r²SCAN+D3(BJ) gives Pt5PdS12 (C2/m, monoclinic) an average electron effective mass of 0.33 m₀. M06-SX predicts that plutonium diselenide (P4/nmm, tetragonal) has a net spin moment of 1.63 μ_B/atom. AM05 gives Au2In2S3Te (C2, monoclinic) an average electron effective mass of 0.29 m₀. r2SCAN gives Hf2IrAl5 (C2/m) (on the lattice of Ti2IrAl5) a calculated band-gap energy of 0.00 eV. AM05 predicts that C3H9Br2ITe (C2/c, monoclinic) (remark: doubtful) has an average electron effective mass of 5.00 m₀. r2SCAN predicts that PrAgAl3 (I4mm, tetragonal) (remark: doubtful: the cell isn't fully relaxed) has an electronic density of states near the Fermi level (within about 0.2 eV) of 1.361 states/eV per atom, a spin polarization around the Fermi energy of 74.57 % and a largest on-site spin moment of 2.106 μ_B. rSCAN predicts that CsOsBr6 (R-3m, rhombohedral) has a largest on-site spin moment of 2.081 μ_B. r2SCAN gives Al3In2N5 (Immm, orthorhombic) (remark: doubtful) an average electron effective mass of 0.23 m₀. r2SCAN gives HfGeSi2O8 (Pm, monoclinic) a formation enthalpy of -2.77 eV per atom. HSE06 gives cobalt trichloride (P-31m, trigonal) a lowest photon energy hν with α ≥ 10 μm⁻¹ of 3.303 eV, a reflectivity R(λ = 589 nm) of 16.50 %, a refractive index at a wavelength of 589 nm of 2.368, an optical extinction coefficient at a wavelength of 589 nm of 0.000, a refractive index at a wavelength of 193 nm of 1.306 and an optical extinction coefficient at a wavelength of 193 nm of 0.800. r2SCAN gives Cd2Zn2STe3 (R3m, rhombohedral) an average electron effective mass of 0.12 m₀. r2SCAN gives Ti3Cu2In3 (P-62m, hexagonal) (under biaxial strain of +1.6% in the (0001) plane, other dimensions fixed) (remark: doubtful) an E(ε) − E(0) of 7.012 meV/atom and an avg. in-plane stress (+ = tension) of 3.832 GPa. MS1 predicts that Pb8SSe7 (P-6m2, hexagonal) has an average electron effective mass of 0.23 m₀. PBEsol gives MoCl3 (Pm-3m) a mean atomic volume of 26.3 Å³/atom. In experiments on MoCl3 (C2/c), the volume is 22.32 Å³/atom (diffraction). PBEsol predicts that MgVSe2 (C2/m, monoclinic) has a net spin moment of 0.00 μ_B/atom. HSE06 predicts that Ba4CaTe5 (R-3m, rhombohedral) has a calculated lowest direct band-gap energy E_dir of 2.792 eV. GFN1-xTB (tight binding) gives WMo3Se8 (P-6m2, hexagonal) (biaxially strained by -3% in the (0001) plane) (remark: doubtful: it relaxed to a cell whose proportions differ from the given one's by over 8%) a mean atomic volume of 18.7 Å³/atom. MEAM (force field) gives MnFe5Ni2 (P4_2/mmc, tetragonal) a G_VRH of 59.61 GPa, a Young's modulus (Voigt–Reuss–Hill average) of 159.7 GPa, an ω_max(Γ) of the simulation cell of 283.2 cm^-1, an energy per atom referenced to the I4/mmm atomic arrangement of 10.36 meV/atom and a νH of 0.340. optB88-vdW gives Ti2TaSn (P4_2/mmc, tetragonal) (biaxially strained by +1% in the (001) plane) an electronic density of states near the Fermi level (within about 0.2 eV) of 1.676 states/eV per atom. PET-OMat-S+D3(BJ) (machine-learned potential) predicts that CClN (Pmmn, orthorhombic) (remark: without LO-TO splitting) has a top zone-centre optical mode of 2238 cm^-1. Experimentally, it has a highest zone-centre phonon of 2210 cm⁻¹ (polycrystal, 78 K, Raman). HLE17 predicts that C2H6Hg (P2_1/c, monoclinic) (shear strain of +1.12% between the [001] and [010] directions) has an average electron effective mass of 1.51 m₀. LDA predicts that zirconium diselenide (P4/nmm, tetragonal) has an electronic density of states near the Fermi level (within about 0.2 eV) of 0.129 states/eV per atom. rev-vdW-DF2 predicts that Ga3B4N4P3 (R3m, rhombohedral) (at a pressure of 1.5 GPa) has an electronic density of states near the Fermi level (within about 0.4 eV) of 0.098 states/eV per atom. HSE06 gives Ag2HfSO6 (R3) a calculated lowest direct band-gap energy E_dir of 2.511 eV and a median optical transition energy E_med of 10.97 eV.